Sc₂AlN₃ (space group P3̄m1, No. 164), neutral Al vacancy, 48-atom supercell; r²SCAN (remark: doubtful: the moment doesn't fit the electron count, so bands are partly filled on this k-mesh); M_tot per cell 2.687 Bohr magnetons; largest single-site spin moment (m_max) 0.274 Bohr magnetons
CrB-type SrSi (space group Cmcm, No. 63); PET-OMAD-S (machine-learned potential); formation enthalpy -0.52 eV atom⁻¹ [observed: formation enthalpy -103.4 kJ/mol (powder, 298 K, Knudsen effusion mass spectrometry and weight loss)]
C₄As₃PTe₂, 2D sheet; GGA-PBE (remark: doubtful); work function 4.56 eV
full-Heusler TiRu₂Al, Pt-for-Ru substitution, 1 out of 16; rev-vdW-DF2 (remark: doubtful); D(E) averaged from about 0.4 eV below to about 0.4 eV above EF 0.601 states/eV per atom
NiSi (space group Pmmn, No. 59); GGA-PBEsol; D(E) averaged from about 0.2 eV below to about 0.2 eV above EF 0.271 states/eV per atom; Fermi velocity averaged over the Fermi surface 5.745 10⁵ m/s
Mg2GaAl3O8 (space group R-3m), neutral Al vacancy, 28-atom cell, from the pure elements; SevenNet-0 (machine-learned potential); formation enthalpy 11.72 eV
MnRu₃ (space group P6₃/mmc, No. 194), neutral Mn vacancy, supercell of 24 atoms, under manganese-rich conditions; PET-OMat-S (machine-learned potential); formation enthalpy 2.63 eV
TiRuGe (space group P4/nmm, No. 129); revPBE; D(E) averaged from about 0.2 eV below to about 0.2 eV above EF 0.442 states/eV per atom
C54-TiSi₂(010) surface, 8.3 Å thin film; DFT-LDA; surface formation energy 2.27 J m-2
ZrCuSiP (space group P4/nmm), (100) surface, 3.6 Å film; GGA-PBEsol; surface formation energy 1.83 J m-2
NbWGe₂Si₂ (space group C2/m, No. 12); r²SCAN+rVV10; D(E) averaged from about 0.2 eV below to about 0.2 eV above EF 0.246 states/eV per atom
HfPt₂Se₂S₃Te (space group Cm, No. 8); PBE+D3(BJ); cell volume per atom 21.5 A^3/atom
CrMnTe₂(110) surface (space group P4/mmm, No. 123), 11.5 Å thin film; GGA-PBE; D(E) averaged from about 0.2 eV below to about 0.2 eV above EF 0.518 states/eV per atom; spin polarization around the Fermi energy 31.13 %; largest single-site spin moment (m_max) 4.109 Bohr magnetons
MgLa₆Al (space group P4/mmm, No. 123), neutral Al vacancy, 32-atom supercell, referenced to the pure elements; r²SCAN; formation enthalpy 2.47 eV
YAlO3 (space group R-3c); HSE; theoretical energy gap 6.76 eV
TaNbCN (space group P3, No. 143); GGA-PBE; cell length a 5.279 Å; c-axis lattice parameter 5.925 Å